First-principles data

Compound  Space group  Case  Method  Remark  Result  lab value
Sn4InAu  I-4m2, #119  on the lattice of AuAgSn4  DFT-PBEsol  -  calculated electronic band gap 0.0 eV  -
AgC4N3  Ima2  +1.6% biaxial strain in the (010) plane  MACE-MPA-0+D3(BJ) (machine-learned potential)  -  average volume per atom 15 Å^3/atom  -
InNiPtMg  F-43m, #216  -  rSCAN  -  calculated electronic band gap 0.0 eV  -
GaBa2Te4  P2_1/m, #11  -  PET-OMAD-S (machine-learned potential)  -  incompressibility 25 GPa  -
Ga2Al2PAs3  F-43m, #216  -  DFT-PBEsol  -  formation energy from the elements -0.4 eV atom⁻¹  -
Nb4MnCrB4  P4/m  -  MACE-MPA-0 (machine-learned potential)  -  Hill shear modulus 170.0 GPa; modulus of elasticity (Hill average) 427.4 GPa; C11 477.2 GPa; C12 174.9 GPa; C13 213.8 GPa; C33 477.2 GPa  -
ilmenite lithium niobate  -  +1.5% uniaxial strain along [1-100]  DFT (r2SCAN)  -  average volume per atom 11 Å^3/atom  unstrained LiNbO3 (R-3): volume = 11.26 Å³/atom (diffraction)
SnAg2MgS4  P-42m, #111  -  DFT (r2SCAN)  -  average electron effective mass 0.20 m_e  -
CrScO4  Cmcm, #63  -  MS-B86bl  -  density of states N(E) averaged over approximately E_F ± 0.4 eV 0.375 states/eV per atom; spin polarization P close to the Fermi level 100 %; largest local spin magnetic moment μ_spin 0.996 μB  -
FeLi4As2  Immm, #71  -  DFT (LDA)  -  average volume per atom 21 Å^3/atom  -
CdBa2SeO6  Fm-3m, #225  -  hybrid DFT (HSE06)  -  calculated lowest direct bandgap 1.770 eV  -
ScYSe  P4/nmm, #129  -  DFT-PBEsol  -  average volume per atom 21 Å^3/atom  -
NiCo3  R-3m, #166  +1.5% biaxial strain in the (0001) plane  AM05  -  magnetic moment per atom 1.4 μB/atom  -
MnLiTl2H6  P-3m1, #164  at 6 GPa  DFT (LDA)  -  average volume per atom 9 Å^3/atom  -
NiPdFeMn  P2/m, #10  -  SevenNet-0 (machine-learned potential)  not the ground state; without LO-TO splitting  highest optical phonon frequency at Γ 252 cm-1  -
ScGe2SbTe5  P3m1, #156  +1% biaxial strain in the (0001) plane  rev-vdW-DF2  -  average volume per atom 30 Å^3/atom  -
Hg5Mg3S8  R3m, #160  at 1 GPa  DFT-PBEsol  -  average electron effective mass 0.06 m_e  -
MnCo3  P4/mmm  -  MEAM (force field)  -  Hill shear modulus 49.27 GPa; modulus of elasticity (Hill average) 135.8 GPa; C11 208.2 GPa; C12 173.4 GPa; C13 180.2 GPa; C33 195.8 GPa  -
C22H12S4  P-1  at 3 GPa  DFT (LDA)  doubtful  directional harmonic mean hole mass ⟨1/m_h*⟩⁻¹ 3.632 m_e  -
InYBi2O6  Pc, #7  -1.2% biaxial strain in the (001) plane  DFT (r2SCAN)  -  average electron effective mass 1.19 m_e  -
zinc-blende BeS  F-43m  -2% biaxial strain in the (001) plane  DFT-PBEsol  -  directional harmonic mean hole mass ⟨1/m_h*⟩⁻¹ 0.450 m_e; strain energy 6.750 meV per atom; avg. in-plane stress (+ = tension) -3.710 GPa  -
SnAuLa  P6_3mc, #186  -  SevenNet-l3i5 (machine-learned potential)  -  average volume per atom 27 Å^3/atom  -
Al2GaLa2Ge  P-6m2, #187  -  optB88-vdW  -  density of states N(E) averaged over approximately E_F ± 0.2 eV 0.449 states/eV per atom  -
SnGeSSe3  P2_1/m, #11  -  HSE06+D3  -  cell length a 6.298 Å; cell parameter along the b axis 3.659 Å; lattice constant c 12.63 Å; density ρ 5.253 g/cm^3; ⟨d_NN⟩ 2.528 Å; β (conventional cell) 90.31 °  -